Benchmark for Na2Cr2O7 (P-1)

### Density
| source | value | notes |
|---|---|---|
| r2SCAN | 2.78 g/cm³ | calculated |
| measured | 2.52 g/cm³ | 286 K |

### Volume
| source | value | notes |
|---|---|---|
| r2SCAN | 13.87 Å³/atom | calculated |
| measured | 14.51 Å³/atom | diffraction |
| measured | 14.97 Å³/atom | diffraction |

### Cohesive energy
| source | value | notes |
|---|---|---|
| r2SCAN | 4.58 eV/atom | calculated |
| measured | 4730.6 kJ/mol, or 4.4572 eV per atom | 298 K |